Simulation summary

crystal & space group & case & experimental value & functional & remark & result \\
\hline
Y6SnGeC2 & Fm-3m & - & - & r²SCAN & - & density of states N(E) averaged over approximately E_F ± 0.4 eV 0.408 states/eV per atom; highest Γ-point phonon frequency of the simulation cell 500.3 cm^-1; mixing energy relative to Y3SnC and Y3GeC in the Pm-3m structure 3.746 meV/atom \\
ordered Mg0.75Hg0.25O & Imm2 & - & - & AM05 & - & effective mass of electrons 0.25 m0 \\
Ti3Mg2 & R-3m & -2.4% biaxial strain in the (0001) plane & - & WC & - & net magnetization 0.37 Bohr magnetons per atom \\
BI3 & P63/m & at 6 GPa & BI3 (P63/m) at ambient pressure: volume 38.96 Å³/atom (diffraction) & vdW-DF-C09 & - & cell volume per atom 27.9 Å³/atom \\
Sc2Te3 & P-3m1 & - & - & r2SCAN+rVV10 & - & formation energy per atom -1.38 eV per atom \\
CaPt3ZnAl & P2/m & - & - & PET-OMat-S (machine-learned potential) & - & incompressibility 123 GPa \\
K3ScNb2O8 & P-3m1 & - & - & PBEsol & - & effective mass of electrons 1.01 m0 \\
Co2NiSi3P6 & C2 & -2.4% biaxial strain in the (010) plane & - & PBEsol+DMFT & - & largest local d moment surviving at long times in the paramagnet 0.232 Bohr magnetons; largest instantaneous d-shell moment m_inst 1.404 Bohr magnetons; quasiparticle mass renormalisation 1.298 \\
SrC2N2Se2 & C2/c & on the lattice of CaC2N2Se2 & - & PBEsol & - & wavenumber of the lowest-lying optical phonon at the Brillouin zone centre (negative if imaginary) 15.81 cm^-1; orientationally averaged electronic relative permittivity ε_r,∞ 4.336; n_avg (long-wavelength limit, mean over directions) 2.082 \\
WZrO4 & Imm2 & - & - & PBEsol & - & incompressibility 130 GPa \\
Ti2Rh & I4/mmm & +1% biaxial strain in the (100) plane, other dimensions held & - & PET-MAD-S 1.6 (machine-learned potential) & - & energy difference ΔE with respect to the unstrained lattice 3.128 meV/atom; mean in-plane normal stress in the tension-positive convention 3.167 GPa \\
ScBa2TaO6 & Amm2 & - & - & AM05 & - & cell volume per atom 13.9 Å³/atom \\
CSi2 & C2/m & - & - & PET-OMat-S (machine-learned potential) & - & cell volume per atom 13.4 Å³/atom \\
Sr2PtAu & P4/mmm & - & - & HSE06 & without LO-TO splitting & highest-frequency Γ mode without LO–TO splitting 154 cm^-1 \\
Ta4C2PS & P-6m2 & - & - & optB88-vdW & doubtful: it includes the strain energy of another functional's geometry & formation energy per atom -0.80 eV per atom \\
MgCu2SiS2Se2 & C2 & - & - & r2SCAN+D3(BJ) & - & orientationally averaged electronic relative permittivity ε_r,∞ 6.598; n_avg (long-wavelength limit, mean over directions) 2.569 \\
Zn2GeSiSbP3 & P1 & - & - & PBEsol & - & hole effective mass m_h* harmonically averaged over directions 0.200 m0; G_VRH 45.34 GPa; Young's modulus E in the Hill approximation 113.6 GPa; polycrystalline Poisson's ratio ν (Hill average) 0.253; aggregate compressional wave velocity V_P 5.579 km/s \\
InGaS3 & Cmc21 & - & InGaS3 (P61): band gap 2.73 eV (imaging spectroscopic ellipsometry) & DD-r2SCANH & - & calculated minimum direct energy gap 3.417 eV \\
Mg2Pd2Al & Immm & +1.5% uniaxial strain along [001], other dimensions held & - & PET-OMAD-S (machine-learned potential) & - & wavenumber of the lowest-lying optical phonon at the Brillouin zone centre (negative if imaginary) 68.57 cm^-1 \\
YCd5 & F-43m & - & - & PBEsol & - & calculated E_gap 0.00 eV \\
CO2 & R-3m & - & - & LDA & - & wavenumber of the lowest-lying optical phonon at the Brillouin zone centre (negative if imaginary) 179.3 cm^-1 \\
Fe5Co3 & R32 & - & - & PET-OMat-S (machine-learned potential) & without LO-TO splitting & highest-frequency Γ mode without LO–TO splitting 340 cm^-1 \\
SnB2TiO6 & R-3 & - & - & MACE-MPA-0 (machine-learned potential) & - & incompressibility 114 GPa \\
AuAlS2 & P3m1 & - & - & PET-OMat-S+D3(BJ) (machine-learned potential) & - & formation energy per atom -0.66 eV per atom \\